Bi3SbTe6 in Pm, #6, ultrathin sheet, 2 ML by SevenNet-0+D3(BJ) (machine-learned potential) → cleavage energy 0.43 J/m^2
Pd3P2S8 in P-3m1, #164, neutral antisite sulfur on the palladium sublattice, 26-atom simulation cell by PBE+D3(BJ) → average outward movement of the atoms coordinating the defect site 0.048 Å, displacement d_max of the most displaced host atom 0.090 Å
BaFe2PAs in I4mm, #107 by PBE → formation energy per atom -0.68 eV per atom
zinc blende MgSe in F-43m, #216, aluminum at the magnesium position, 3.7% Al substitution by HSE06 → computed largest E_g near the Fermi energy 3.248 eV, computed electronic gap between occupied and empty levels 0.000 eV, total magnetization of the cell 1 Bohr magnetons, largest local spin magnetic moment μ_spin 0.058 Bohr magnetons [measured: undoped MgSe (zincblende, F-43m): band gap = 4.0 eV]
tetragonal TlSe in I4/mcm, (101) surface, 10.8 Å film by r²SCAN → nearest-neighbor distance averaged over all atoms 2.761 Å, film thickness (nucleus to nucleus) 8.958 Å, separation of the closest pair of atoms 2.497 Å
FeCoNi (0 1 0) surface in Imm2, #44, t_film = 5.3 Å by PBEsol → density of states N(E) averaged over approximately E_F ± 0.2 eV 1.207 states/eV per atom, spin polarization around the Fermi energy -71.73 %, largest local spin magnetic moment μ_spin 2.851 Bohr magnetons
PdTa2S4Se2, arsenic at the selenium position (10-fold site) in a sheet, 16.7% As substitution by r²SCAN (remark: doubtful) → workfunction 5.29 eV
Na2LiF3 (10-10) surface in P-3m1, #164, t_film = 11.0 Å by LAK → electron affinity 1.29 eV
Zr2CN in Pmmm, #47, oxygen at the nitrogen position, in-plane biaxial strain of +3%, (100) orientation (pseudocubic {110}), 1-in-8 substitution by PBEsol → lattice constant a 3.210 Å, b lattice parameter 3.358 Å, length of lattice vector c 4.751 Å, mean dopant-site bond length (CN = 6) 2.412 Å, per-atom volume change ΔV/V_0 -0.074 %
CdInAlO4 (11-20) surface in R3m, #160, t_film = 8.4 Å by SevenNet-0+D3(BJ) (machine-learned potential) → surface energy γ 1.00 J/m^2
In4GaAs5 (11-20) surface in R3m, #160, t_film = 8.5 Å by r²SCAN → electron affinity 3.92 eV
MgCd2Pb3O6 in Imm2 by r2SCAN+rVV10 (remark: doubtful: the cell and its end members may not have kept one structure) → E_mix (ref. CdPbO2 and MgPbO2, both P4mm) 19.88 meV atom⁻¹
TiNbSi4 in F222, #22 by PET-OMAD-S (machine-learned potential) → bulk elastic modulus 149 GPa
Ga2AlN3 in Cm, #8, neutral antisite aluminum on the gallium sublattice (site 3 of 4), pure-element reservoirs, 24-atom supercell by PBE+D3(BJ) (remark: doubtful: it includes the strain energy of another functional's geometry) → formation energy E_f -1.92 eV
NbSTe in R3m, sheet, 3 layers by PBE+D3(BJ) → cleavage energy 0.65 J/m^2
NbSe2 in P6_3/mmc, #194, ultrathin sheet, 1 layer thick by optB88-vdW → workfunction 5.73 eV [measured: NbSe2 (P63/mmc): work function = 5.9 eV]